* Pt3K2Te4 (Fmmm, No. 69): DFT-r2SCAN volume 30.8 A^3/atom
* InCdAsS (R3m, No. 160): SOGGA11-X volume 27.3 A^3/atom
* HfAlC2 (P4/mmm): DFT-r2SCAN volume 11.4 A^3/atom
* Ga3PAs2 (I-4m2, No. 119): PET-MAD-S 1.6+D3(BJ) (machine-learned potential) volume 21.6 A^3/atom
* wurtzite CdS: vdW-DF-C09 volume 25.2 A^3/atom [measured: volume 25.12 Å³/atom (diffraction)]
* Sn5CdSe6 (C2/m): PET-MAD-S 1.6 (machine-learned potential) volume 26.7 A^3/atom
* TiWPtAl3 (Amm2), -1% uniaxial strain along [010]: r²SCAN+SOC volume 15.0 A^3/atom
* Al2AgLiTe2Se2 (C2, No. 5): BEEF-vdW volume 27.7 A^3/atom
* SrGe2Te3 (P-3m1): M06-SX volume 30.3 A^3/atom
* Si2CGe (Fmm2, No. 42), -0.8% [001] uniaxial strain: SCAN+rVV10 volume 16.2 A^3/atom
* ordered Sn0.75Ge0.25S0.5Se1.5 (P3m1, No. 156): r²SCAN+D3(BJ) volume 24.6 A^3/atom
* Ba2GaAl (R3m): DFT-r2SCAN volume 40.6 A^3/atom
* 15R-SiC (R3m): revPBE0 volume 10.4 A^3/atom [measured: SiC (P3m1): volume 10.34 Å³/atom (diffraction)]
* PtMn (Pmma, No. 51): DFT (LDA) (remark: not the ground state; doubtful: it relaxed to a cell whose proportions differ from the given one's by over 8%) volume 12.5 A^3/atom [measured: PtMn (P4/mmm): volume 14.66 Å³/atom (diffraction)]
* YRu2RhB2 (Cmmm): DFT-r2SCAN volume 13.1 A^3/atom
* ordered NaGaS0.5Te1.5 (P3m1, No. 156): r²SCAN+D3(BJ) volume 30.9 A^3/atom
* BSe (R-3m, No. 166): PET-MAD-S 1.6+D3(BJ) (machine-learned potential) volume 15.6 A^3/atom
* Ca2ZrSnN4 (P2/m), at 2 GPa: DFT-HSE06 volume 13.0 A^3/atom
* 2H-SnS2: optB88-vdW volume 23.6 A^3/atom
* HgCd4SeTe4 (R3m), +0.75% biaxial strain in the (0001) plane: DFT-r2SCAN volume 34.3 A^3/atom
* BaFBr (Pnma, No. 62): r²SCAN+D3(BJ) volume 30.8 A^3/atom [measured: BaFBr (P4/nmm): volume 25.20 Å³/atom (diffraction)]
* MgKPCl6 (P312, No. 149), biaxial ε_∥ = +1.2%, (10-10) plane: DFT (LDA) volume 25.6 A^3/atom
* HfYN (P-6m2, No. 187): SevenNet-l3i5 (machine-learned potential) volume 17.9 A^3/atom
* PtTaSr (P4/nmm, No. 129): HSE12s volume 25.6 A^3/atom